crystal	space group	case	experimental value	method	remark	result
HfSnSe4	-	two-dimensional (2D) nanosheet	-	MS2	-	electronic density of states near the Fermi level (within about 0.4 eV) 0.157 states/eV per atom
WMoN2	P3m1	at a (0001) biaxial strain of -1.6%	-	revPBE	-	electronic density of states near the Fermi level (within about 0.4 eV) 0.382 states/eV per atom
Sr3CuFe2O6	P4/mmm	neutral O_i, 48-atom simulation cell	-	DFT (PBEsol)	-	electronic density of states near the Fermi level (within about 0.4 eV) 0.368 states/eV per atom; spin polarization around the Fermi energy -59.33 %; largest on-site spin moment 3.041 μ_B
NbWMo2S8	P1	P_S (site 6 of 8), 1 out of 16	-	r2SCAN meta-GGA	-	electronic density of states near the Fermi level (within about 0.4 eV) 0.275 states/eV per atom
Si2CGe	Pmm2	neutral V_C (site 3 of 3), 32-atom simulation cell	-	GFN1-xTB (tight binding)	-	electronic density of states near the Fermi level (within about 0.4 eV) 0.223 states/eV per atom
fcc niobium dihydride	-	-	-	DFT (PBEsol)	-	electronic density of states near the Fermi level (within about 0.4 eV) 0.362 states/eV per atom
PdTeSe	P3m1	neutral V_Pd, 27-atom simulation cell	-	r2SCAN meta-GGA	-	electronic density of states near the Fermi level (within about 0.4 eV) 0.419 states/eV per atom
orthorhombic PdSe2	Pbca	neutral Se vacancy, 24-atom cell	-	r2SCAN meta-GGA	-	electronic density of states near the Fermi level (within about 0.4 eV) 0.605 states/eV per atom
ZrOs2	P63/mmc	-	-	DFT-LDA	-	electronic density of states near the Fermi level (within about 0.4 eV) 0.908 states/eV per atom
WMo2TaN4	P-6m2	neutral W_Mo, 32-atom simulation cell	-	DFT (PBEsol)	-	electronic density of states near the Fermi level (within about 0.4 eV) 0.331 states/eV per atom
PdTaNbS6	Cm	neutral V_S (site 1 of 6), 27-atom simulation cell	-	DFT (PBE)	-	electronic density of states near the Fermi level (within about 0.4 eV) 0.268 states/eV per atom
LaIrSi3	I4mm	neutral La_i, 25-atom simulation cell	-	r2SCAN meta-GGA	-	electronic density of states near the Fermi level (within about 0.4 eV) 0.320 states/eV per atom
InRu	Pm-3m	Hf_In, 1 out of 16	-	DFT (PBEsol)	doubtful	electronic density of states near the Fermi level (within about 0.4 eV) 0.870 states/eV per atom
Ru5Rh	Pmm2	-	-	DFT (PBEsol)	-	electronic density of states near the Fermi level (within about 0.4 eV) 0.910 states/eV per atom
TiZr5N6	P-6m2	-	-	optB88-vdW	-	electronic density of states near the Fermi level (within about 0.4 eV) 0.306 states/eV per atom
WTi7N8	P-3m1	-	-	SCAN	-	electronic density of states near the Fermi level (within about 0.4 eV) 0.508 states/eV per atom
TiNbCN	I-4m2	B_N (next to 4 Nb and 2 Ti), B doping level: 25%	-	RPBE	-	electronic density of states near the Fermi level (within about 0.4 eV) 0.329 states/eV per atom
PtNi	C2/m	-	Ni0.5Pt0.5 (alloy, Fm-3m): ordered moment 0.28 μB (for Ni, magnetic diffuse neutron scattering)	SCAN	-	electronic density of states near the Fermi level (within about 0.4 eV) 0.941 states/eV per atom; spin polarization around the Fermi energy -57.22 %; largest on-site spin moment 1.035 μ_B
NbWAl6	P4/mmm	Zn_Al (next to 8 Al and 4 W), Zn doping level: 8.33%	-	LDA+SOC	-	electronic density of states near the Fermi level (within about 0.4 eV) 0.347 states/eV per atom
SrGa2	P6/mmm	-	-	vdW-DF2	-	electronic density of states near the Fermi level (within about 0.4 eV) 0.430 states/eV per atom
Nb3C2I	P-3m1	neutral B_i, 24-atom simulation cell	-	DFT-LDA	-	electronic density of states near the Fermi level (within about 0.4 eV) 0.418 states/eV per atom
ZnAl	R-3m	-	-	DFT (PBE)	doubtful: the k-mesh, or the interpolation on it, may be too coarse	electronic density of states near the Fermi level (within about 0.4 eV) 0.321 states/eV per atom
CuO	P42/mmc	-	-	DFT (PBE)	-	electronic density of states near the Fermi level (within about 0.4 eV) 0.575 states/eV per atom
niobium(IV) sulfide	-	neutral V_Nb in a sheet, 36-atom simulation cell	-	WC	-	electronic density of states near the Fermi level (within about 0.4 eV) 0.626 states/eV per atom